PBE run on Ga₂AlN₃ [No. 119], V_Ga⁰ defect, 30-atom host supercell finished: calculated largest eigenvalue gap in the neighborhood of the Fermi level = 1.952 eV, calculated HOMO-LUMO gap = 0.553 eV [measured: Ga2AlN3 (alloy, P63mc): band gap 4.09 eV (film, photoluminescence peak)]
PBEsol run on LaCo3Ni2 [Cmmm] finished: crystallographic density D_x = 8.724 g/cm³, average nearest-neighbor distance = 2.466 Å, lattice parameter a = 5.000 Å, b lattice parameter = 8.432 Å, cell parameter along the c axis = 3.910 Å, mean separation ⟨d⟩ between nickel and its 6 closest neighbors = 2.452 Å
PBEsol run on Si₇C [No. 115], Si_C⁰ defect, 32-atom host supercell finished: N(E) within ~0.4 eV of E_F = 0.088 states/eV per atom
PBEsol run on RuMnO₄ [No. 65], Cl_O defect (next to 1 Mn and 2 Ru), 25% Cl doping (remark: doubtful) finished: N(E) within ~0.4 eV of E_F = 0.489 states/eV per atom, near-E_F spin polarization = 21.07 %, net spin magnetic moment per cell = 1.967 μ_B, maximum site-projected spin moment = 2.808 μ_B
LDA run on PdTe₂, (10-10)-oriented film, ~10 Å thick finished: WF = 5.04 eV
PBEsol run on Mg₂SnBr₆, atomically thin sheet finished: E_vac − E_VBM = 6.46 eV
PBE run on SnSiGe₂O₈ [No. 10] finished: effective mass of electrons = 0.24 m_0
r²SCAN+D3(BJ) run on BiSbSTe₂ [No. 160], atomically thin sheet, thickness 1 layer (remark: doubtful) finished: E_vac − E_VBM = 5.27 eV
PBE run on Sc3InN4 [P21/m], (010) surface, 8.1 Å film finished: average nearest-neighbor distance = 2.140 Å, separation of the film's two opposite outermost atomic planes = 6.564 Å, minimum nearest-neighbour distance = 2.042 Å
r²SCAN+D3(BJ) run on InSb₂S₄Cl [No. 12], atomically thin sheet, thickness 1 layer finished: conduction band minimum below the vacuum level = 4.35 eV
PET-OMAD-S (machine-learned potential) run on rock-salt TiN [Fm-3m], (110) surface, 4.5 Å film finished: γ_surf = 3.17 J/m2
PBEsol run on CuZnO2 [P-4m2] finished: N(E) within ~0.4 eV of E_F = 0.476 states/eV per atom, near-E_F spin polarization = -83.69 %, maximum site-projected spin moment = 0.585 μ_B